Computed values

LaYO3 in P3m1, (11-20) slab, thickness t = 7.6 Å; HSE06@PBE; calculated band gap 4.27 eV
MoSi2C3 in P3m1, C_Si⁰ center (site 1 of 4), cell size N_atoms = 48; DFT (PBEsol); density of states within about 0.4 eV of the Fermi level 0.310 states/eV per atom
FePd in R-3m, Mn_Fe center, 1 of 16 replaced; DFT (PBEsol); substitution energy 0.13 eV
FeNiB2 in Amm2, (010) slab, thickness t = 4.4 Å; DFT (PBE); surface energy 2.93 J/m2
ZrCuSiP in P4/nmm, (100) slab, thickness t = 5.3 Å; DFT (PBEsol); mean distance to the nearest neighbour 2.433 Å; distance between the film's outermost nuclei 3.607 Å; shortest distance between two atoms 2.282 Å
CrB-type YGe, (100) slab, thickness t = 8.6 Å; PET-MAD-S 1.6 (machine-learned potential); surface energy 1.62 J/m2
W2MoSi6 in Fmmm, (100) surface, 4.6 Å film; DFT (r2SCAN); density of states within about 0.2 eV of the Fermi level 0.476 states/eV per atom
ordered ZrTe0.75S0.25Se, freestanding sheet; DFT (PBE) (remark: doubtful: the cell and its end members may not have kept one structure); energy of mixing from ZrSSe and ZrTeSe as such sheets 3.458 meV/atom
ZrTiN in Cmmm, (100) surface, 10.4 Å film; DFT (PBEsol); work function 3.63 eV
ZrSiO4 in C2; PET-OMat-S (machine-learned potential); volume 16.8 Å³/atom; vs lab value: ZrSiO4 (I41/amd): volume 10.90 Å³/atom (diffraction)
ordered Sn0.25Ge0.75I2 in R-3m; DFT (LDA); mean electron mass 0.28 m_e
ordered Zr0.5Ti0.5Si in Pmn2_1, (100) slab, thickness t = 5.6 Å; DFT (LDA) (remark: doubtful: it includes the strain energy of another functional's geometry); surface energy 2.16 J/m2
HfPtSi2 in Pmc2_1, (010) slab, thickness t = 20.4 Å; optB88-vdW; work function 3.69 eV
C49 TiSi2 in Cmcm, V_Si⁰ center (8-fold site), supercell of 30 atoms, under silicon-rich conditions; DFT (r2SCAN) (remark: doubtful: it includes the strain energy of another functional's geometry); defect formation energy 1.26 eV
ordered Si0.5Ge0.5 in C2/m; DFT (PBEsol); energy of formation 0.02 eV/atom
HgZnO2 in P3m1, (11-20) surface, 6.8 Å film; DFT (PBE); surface energy 0.28 J/m2
Si2Sb3AsO14 in P3; DFT (PBE) (remark: doubtful: the cell and its end members may not have kept one structure); energy of mixing from SiSb2O7 and SiAs2O7 in the P63/m structure 8.472 meV/atom
Hf2Nb4B4C in C2; PET-OMat-S (machine-learned potential); volume 13.7 Å³/atom
NiCoO2 in R-3m; DFT (PBEsol); mean Fermi velocity 2.290 10⁵ m/s
FeGa3 in P4_2/mnm, (001) slab, thickness t = 6.5 Å; DFT (PBEsol); net moment 0.25 μB/atom
TaVH in Fdd2, (010) slab, thickness t = 4.5 Å; DFT (LDA); work function 4.41 eV
Zn3SiSe in P3m1, freestanding sheet, 3-layer slab; rev-vdW-DF2; density of states within about 0.2 eV of the Fermi level 0.210 states/eV per atom
Fe3Co2Al in P4/mmm; EAM (force field); bulk modulus 117 GPa
LiAg2Ga in Fm-3m, (110) slab, thickness t = 6.6 Å; DFT (PBEsol); mean distance to the nearest neighbour 2.660 Å; distance between the film's outermost nuclei 4.895 Å; shortest distance between two atoms 2.599 Å